Simulation summary

* MoCoAl (space group #216): r2SCAN meta-GGA net magnetization 0.00 μ_B/atom
* NaLiBe3O4 (space group #87): r2SCAN meta-GGA density ρ 2.84 g cm⁻³, energy relative to the most stable decomposition products 9 meV per atom, cohesive energy 5.40 eV/atom
* ScVO4 (space group Cmcm): r2SCAN meta-GGA B0 91 GPa [experimental value: ScVO4 (zircon, I41/amd): bulk modulus = 178 GPa (300 K, high-pressure powder XRD)]
* Zr2GeIrTe2 (space group #115): DFT (PBEsol) volume per atom 20.7 Å3/atom
* MgNiSi2O6 (space group #14): r2SCAN+U calculated energy gap 4.67 eV
* Y3Ni2Cu9 (space group Immm): r2SCAN, from the Fermi surface directionally averaged Drude plasma energy 3.75 eV
* AgCuZnSiS4 (space group #82): HSE06 hybrid DFT calculated energy gap 2.87 eV
* TmAu3 (space group #139): r2SCAN meta-GGA (remark: 4f moments left out) net magnetization 0.00 μ_B/atom
* ordered GaTe0.5Se0.5 (space group #160): r2SCAN meta-GGA volume per atom 28.6 Å3/atom
* TaMo5N9 (space group Cm), (11-3) surface: r2SCAN meta-GGA surface energy per unit area 2.14 J/m^2
* In4SnTe4 (space group #217): r2SCAN+rVV10 net magnetization 0.00 μ_B/atom
* Hf2ZrGe3Sb2Te (space group #62): r2SCAN+rVV10 elongation of the equilibrium crystal habit 1.05, flatness of the Wulff construction 1.04, area fraction of the dominant facet family in the Wulff shape 33 %, surface energy weighted by Wulff facet area fractions 1.29 J/m^2, energy of formation of a 5 nm nanocrystal -0.416 eV/atom, Wulff shape sphericity Ψ 0.95
* (011) ordered BeSiSb0.5As1.5 surface (space group #5): r2SCAN meta-GGA surface energy per unit area 0.91 J/m^2
* MnAl30SiO48 (space group #1): r2SCAN meta-GGA (remark: the magnetic order is undecided) maximum local magnetic moment 4.01 μ_B, saturation magnetic polarisation Js 0.09 T, energy of the lowest non-ferromagnetic order relative to the ferromagnetic state 0.0 meV per magnetic atom
* Cs2SrSb4O12 (space group #148): r2SCAN+rVV10 density ρ 5.37 g cm⁻³, energy relative to the most stable decomposition products 14 meV per atom, cohesive energy 4.51 eV/atom
* LaWN2 (space group Pnma), (112) surface: r2SCAN meta-GGA (remark: on (112), next to La and W) energy of dissociatively adsorbed CH4 with adjacent fragments, using the r²SCAN functional -1.22 eV
* W6O17 (space group #10): r2SCAN meta-GGA G 76 GPa, Young's modulus 198 GPa
* Sc2Hf8Sn2N9 (space group #166): r2SCAN meta-GGA G 114 GPa, Young's modulus 284 GPa
* Hf3Sn7O20 (space group P2/m): r2SCAN meta-GGA net magnetization 0.00 μ_B/atom
* Zr2CdN (space group #194): DFT (PBEsol) G 75 GPa, Young's modulus 189 GPa
* Ta32Se5S8 (space group #44): r2SCAN+rVV10 G 59 GPa, Young's modulus 150 GPa
* Mg16PdTi15O48 (space group R3): r2SCAN meta-GGA net magnetization 0.00 μ_B/atom
* Mg7Hg8TcSe8S8 (space group R3m): r2SCAN meta-GGA B0 53 GPa
* Cd11Zn4AlPTe15 (space group #8): HSEsol net magnetization 0.00 μ_B/atom
* (210) Zr4MoGe3 surface (space group #140): DFT-LDA workfunction 4.10 eV
* GdIn17As6Se36 (space group #1): r2SCAN+rVV10 E_form -0.56 eV/atom
* CaTeF6 (space group Fm-3m): r2SCAN0 calculated energy gap 6.77 eV
* crednerite CuMnO2: r2SCAN meta-GGA maximum local magnetic moment 3.26 μ_B, saturation magnetic polarisation Js 0.00 T, energy of the lowest non-ferromagnetic order relative to the ferromagnetic state -49 meV per magnetic atom [experimental value: ordered moment = 3.03 μB (for Mn, 4 K, neutron powder diffraction)]
* V2Al5Ge (space group #115): r2SCAN meta-GGA maximum local magnetic moment 0.52 μ_B, saturation magnetic polarisation Js 0.00 T, Fermi-level spin polarization magnitude 0.00 %, energy of the lowest non-ferromagnetic order relative to the ferromagnetic state -4.2 meV per magnetic atom
* MgRe2Al (space group P4mm): r2SCAN meta-GGA volume per atom 15.2 Å3/atom
* Sr6Mn2Fe2O13 (space group #7): r2SCAN+U (remark: the magnetic order is undecided) maximum local magnetic moment 3.73 μ_B, saturation magnetic polarisation Js 0.42 T, Fermi-level spin polarization magnitude 100 %, energy of the lowest non-ferromagnetic order relative to the ferromagnetic state -34 meV per magnetic atom
* zinc-blende BP (space group F-43m), (110) surface: r2SCAN meta-GGA ionization energy 5.67 eV